L12 ScAl3 (Pm-3m) | PET-MAD-S 1.6 (machine-learned potential) (remark: without LO-TO splitting) | top optical phonon 336 cm-1
ordered Sc0.5Al0.5N (R-3m) | AM05 | volume 10 Å³/atom
Sc3InN4 (Pm-3m) | PBEsol | shear modulus (Hill average) 139.8 GPa | Young's modulus (Hill average) 341.3 GPa | highest zone-centre vibration of the computed cell 531.8 cm⁻¹ | energy of mixing from ScN and InN in the Fm-3m structure 57.38 meV/atom | Poisson's ratio (Hill average) 0.221 | longitudinal speed of sound in a polycrystal 8.436 km/s
full-Heusler HfNi2Sn (Fm-3m) | PET-OMAD-S (machine-learned potential) | shear modulus (Hill average) 51.61 GPa | Young's modulus (Hill average) 139.4 GPa | elastic constant C11 194.6 GPa | elastic constant C12 136.0 GPa | elastic constant C44 75.38 GPa | Poisson's ratio (Hill average) 0.351
ordered Mg0.5Zn0.5O (R-3m), uniaxial strain ε = +0.8% along [1-100] | LDA | volume 9 Å³/atom
Ti2PtAl (I4/mmm) | PBEsol | density 8.684 g/cm³ | mean distance to the nearest neighbour 2.710 Å | lattice constant a 3.832 Å | lattice constant c 8.274 Å | mean distance from the Pt site to its 12 nearest neighbours 2.783 Å
KH (Fm-3m) | WC | calculated band gap 3.3 eV
LaIn3 (Pm-3m) | PBEsol | volume 26 Å³/atom
RuCu (P-6m2) | LDA | calculated band gap 0.0 eV
GaBP2 (R3m) | PET-OMAD-S (machine-learned potential) | elastic constant C44 58.04 GPa | Poisson's ratio (Hill average) 0.251 | Vickers hardness (empirical estimate) 9.788 GPa | longitudinal speed of sound in a polycrystal 7.159 km/s | transverse speed of sound in a polycrystal 4.128 km/s | elastic Debye temperature 546.7 K
Ta3HfC4 (I4/mmm) | PET-OMAD-S (machine-learned potential) | bulk modulus 290 GPa
c-Si, under 3 GPa pressure | HSE06 | calculated band gap 1.1 eV; vs observed: Si (crystalline, Fd-3m) at ambient pressure: band gap = 1.1 eV
SrAg2Sn2 (I4/mmm) | PBEsol | calculated band gap 0.0 eV
zinc blende AlSb | PBEsol | energy of formation -0.1 eV/atom; vs observed: formation enthalpy = -12.034 kcal/mol (298 K)
3C-Ag, under 6 GPa pressure | r2SCAN | mean Fermi velocity 14.91 10⁵ m/s
zinc-blende CdSe (F-43m), +0.8% biaxial strain in the (001) plane | PBEsol | volume 28 Å³/atom; vs observed: unstrained CdSe (P63mc): volume = 28.05 Å³/atom (diffraction)